Calculated properties

Compound & Space group & Case & Functional & Remark & Result & experiment \\
\hline
ZrW$_{2}$HfSi$_{4}$ & Pm & - & SevenNet-l3i5 (machine-learned potential) & doubtful: it relaxed to a cell whose proportions differ from the given one's by over 8% & Voigt–Reuss–Hill shear modulus 63.52 GPa; isotropic Young's modulus in the Voigt–Reuss–Hill (VRH) scheme 172.3 GPa & - \\
In$_{2}$GaAlAs$_{3}$P & Cm & - & PBEsol & - & harmonic mean of the directional hole effective masses 0.093 m_0 & - \\
HfZrTiSiO$_{8}$ & I$\bar{4}$m2 & ε$_{biax}$ = -1% in the (110) plane & PBE & - & a-axis length 6.750 Å; lattice parameter c 6.152 Å; volumetric mass density 5.613 g/cm^3; mean nearest-neighbour distance 1.790 Å; min. Si–1NN distance 1.645 Å; longest Si bond length in the first coordination shell 1.645 Å & - \\
WMoTe$_{4}$ & P$\bar{6}$m2 & - & HSE06 & - & calculated electronic band gap 1.18 eV & - \\
2H-tungsten diselenide & - & - & LDA & - & atomic volume 19.5 A^3/atom & volume 20.26 Å³/atom (diffraction) \\
M'-type yttrium tantalate & - & under +6.75% shear between [010] and [100] & PBE & - & mean nearest-neighbour distance 1.988 Å; min. Ta–1NN distance 1.880 Å; longest Ta bond length in the first coordination shell 2.298 Å & - \\
MgZrH$_{6}$ & R$\bar{3}$m & - & PBE & - & atomic volume 7.0 A^3/atom & - \\
TiMo & Cmmm & ε_[010] = -0.5%, uniaxial & EAM (force field) & doubtful: it relaxed to a cell whose proportions differ from the given one's by over 8% & lowest optical phonon frequency at Γ (imaginary shown as negative) 118.0 cm^-1 & - \\
Nb3Mo3Al2 & Pmm2 & - & r2SCAN & - & calculated electronic band gap 0.00 eV & - \\
VCuCl$_{2}$F & C2/m & at 3 GPa & BLYP & - & largest local spin magnetic moment μ$_{spin}$ 2.643 μB & - \\
TiZn$_{2}$ & P6$_{3}$/mmc & - & PBE & doubtful & magnetic moment per atom 0.41 Bohr magnetons per atom & - \\
Sn$_{2}$S$_{3}$Se & P3m1 & at 1.5 GPa & PBE+D3(BJ) & doubtful & density of states N(E) averaged over approximately E$_{F}$ ± 0.2 eV 0.357 states/eV per atom & - \\
wurtzite gallium(III) nitride & P6$_{3}$mc & - & LDA & - & Voigt–Reuss–Hill shear modulus 113.3 GPa; isotropic Young's modulus in the Voigt–Reuss–Hill (VRH) scheme 286.8 GPa; elastic stiffness coefficient c$_{11}$ 367.2 GPa; elastic stiffness coefficient c$_{12}$ 139.1 GPa; elastic stiffness coefficient c$_{13}$ 101.3 GPa & shear modulus 121 GPa (wurtzite, single crystal, indentation), Young's modulus 287 GPa (wurtzite), C11 390 GPa (single crystal, 300 K), C12 145 GPa (wurtzite), C13 106 GPa (wurtzite, single crystal, bulk) \\
ZnIn & C2/m & - & PBEsol & - & B$_{0}$ 55 GPa & - \\
stannous oxide (SnO) & Fm$\bar{3}$m & - & PET-OMat-S (machine-learned potential) & - & isotropic aggregate V$_{P}$ 4.649 km/s; polycrystalline transverse sound velocity 2.225 km/s; Debye temperature from elastic constants 291.0 K & SnO (P4/nmm): Debye temperature 204 K (crystalline, from Sn-119 recoil-free fraction, Mossbauer f-factor) \\
praseodymium sesquioxide (Pr$_{2}$O$_{3}$) & P$\bar{3}$m1 & ε_[0001] = -1%, uniaxial & PBEsol & - & average lateral strain 0.252 % & - \\
scandium niobate (ScNbO$_{4}$) & Pmn2$_{1}$ & - & PBEsol & - & volumetric mass density 4.953 g/cm^3; mean nearest-neighbour distance 1.956 Å; a-axis length 3.385 Å; b-axis lattice constant 7.541 Å; lattice parameter c 5.302 Å; mean Sc-site bond distance (CN = 7) 2.185 Å & - \\
LN (LiNbO$_{3}$) & P2$_{1}$/c & - & PBEsol & - & lowest optical phonon frequency at Γ (imaginary shown as negative) 71.69 cm^-1 & - \\
BaSrOSe & P4/mmm & - & PBE & - & atomic volume 27.5 A^3/atom & - \\
Mg$_{3}$ZnO$_{4}$ & P4/mmm & - & TPSS & doubtful: it includes the strain energy of another functional's geometry & relative total energy (R$\bar{3}$m phase taken as zero) -1.61 meV/atom & - \\
WMn & P4/mmm & - & r2SCAN & doubtful: it includes the strain energy of another functional's geometry & formation energy 0.28 eV per atom & - \\
Au$_{3}$CuSn$_{4}$ & C2/m & ε$_{biax}$ = -2% in the (001) plane & PBE & - & a-axis length 13.04 Å; b-axis lattice constant 4.298 Å; lattice parameter c 7.648 Å; volumetric mass density 10.49 g/cm^3; mean nearest-neighbour distance 2.733 Å; min. Cu–1NN distance 2.619 Å & - \\
MgIn$_{2}$SiO$_{6}$ & I4/m & - & HSE06 & - & calculated lowest direct bandgap 2.298 eV & - \\
SnSi7 & P-43m & +0.5% uniaxial strain along [110] & PBEsol & without LO-TO splitting & highest Γ-point phonon frequency 473 cm^-1 & - \\